Calculated properties

1. orthorhombic PON [P212121]: HSE06 theoretical smallest direct band-gap energy E_g,dir 6.84 eV
2. hexagonal Zr2B2C [P63/mmc]: r2SCAN atomic volume 11 Å^3/atom
3. tetragonal Hg2CdZnSe4 [I-4]: r2SCAN+rVV10 density 6.88 g/cm^3, signed distance to the hull of all other phases (positive above) 19 meV per atom, cohesive energy E_c 2.41 eV/atom
4. orthorhombic Cd2SbAs [Pca21], temperature: 600, carriers: electrons, doping: 19: AMSET, without screening, in r2SCAN with spin-orbit coupling Seebeck coefficient calculated with AMSET at 600 K and an electron concentration of 10¹⁹ cm⁻³ -337 uV/K
5. tetragonal CuAl2SbTe2 [I-4m2], temperature: 300: Boltzmann equation in PET-MAD, on a structure that the potential relaxed and DFT didn't mean lattice thermal conductivity κ_L at room temperature (BTE, machine learning potential) 15.00 W m⁻¹ K⁻¹, lattice thermal conductivity along the most conductive direction at room temperature from the Boltzmann transport equation with a machine-learned potential 16.90 W m⁻¹ K⁻¹, κ_L along the lowest-κ direction at room temperature (MLIP, BTE) 11.21 W m⁻¹ K⁻¹, ratio of maximum to minimum directional lattice thermal conductivity at room temperature from the Boltzmann transport equation with a machine learning interatomic potential 1.51, isotopically pure mean κ_L at room temperature (MLIP, BTE) 15.45 W m⁻¹ K⁻¹, mean ratio of phonon linewidth to phonon frequency at room temperature from the Boltzmann equation with MLIP force constants 0.95 %
6. orthorhombic YScO3 [Ibca]: HSE06 theoretical smallest direct band-gap energy E_g,dir 5.64 eV, theoretical band-gap energy (incl. SOC) 5.61 eV; vs expt.: YScO3 (amorphous): band gap = 6.0 eV (film)
7. CaVO2 [R-3m]: r2SCAN, quasi-harmonic to first order direction-averaged linear expansion coefficient α_L(300 K) computed with the r2SCAN functional 9.1 ppm/K, mean α_L (r²SCAN, 300–1000 K) 10.7 ppm/K, average Grüneisen parameter at room temperature (r2SCAN) 1.37, isochoric temperature derivative of pressure at room temperature from r2SCAN 3.97 MPa/K
8. orthorhombic SrHfO3 [Pnma]: HSE06 theoretical VBM–CBM gap 5.8 eV; vs expt.: SrHfO3 (Pnma): band gap = 6.1 eV (film, spectroscopic ellipsometry)
9. LiZrPtTl [F-43m]: r2SCAN+rVV10 density 11.88 g/cm^3, cohesive energy E_c 4.67 eV/atom
10. orthorhombic Zn2Ni11O13 [Immm]: r2SCAN+U atomic volume 9 Å^3/atom
11. VMo2 [P-3m1], (10-11) surface: r2SCAN specific surface energy 3.4 J m⁻²
12. monoclinic Os8Al4Ge3Si6 [C2/c]: r2SCAN atomic volume 14 Å^3/atom
13. tetragonal Nb3Si2 [P4/mbm]: r2SCAN bulk modulus K 203 GPa
14. monoclinic TlAcO3(110) [P21/m]: r2SCAN IP 5.3 eV
15. orthorhombic NaCa2PbSe3Br [Pmmm]: r2SCAN net magnetization 0.0 μ_B/atom
16. orthorhombic SrTa2N4 [Pnma]: HSE06 atomic volume 12 Å^3/atom